C6H11F6N2P (P21/c): calculated and measured properties

### Volume
| source | value | notes |
|---|---|---|
| r2SCAN+rVV10 | 9.129 Å³/atom | calculated |
| HSE06+D3(BJ) | 9.698 Å³/atom | calculated |
| PET-OMat-S+D3(BJ) (machine-learned potential) | 9.587 Å³/atom | calculated |
| LDA | 8.634 Å³/atom | calculated |
| measured | 9.88 Å³/atom | 173 K, diffraction |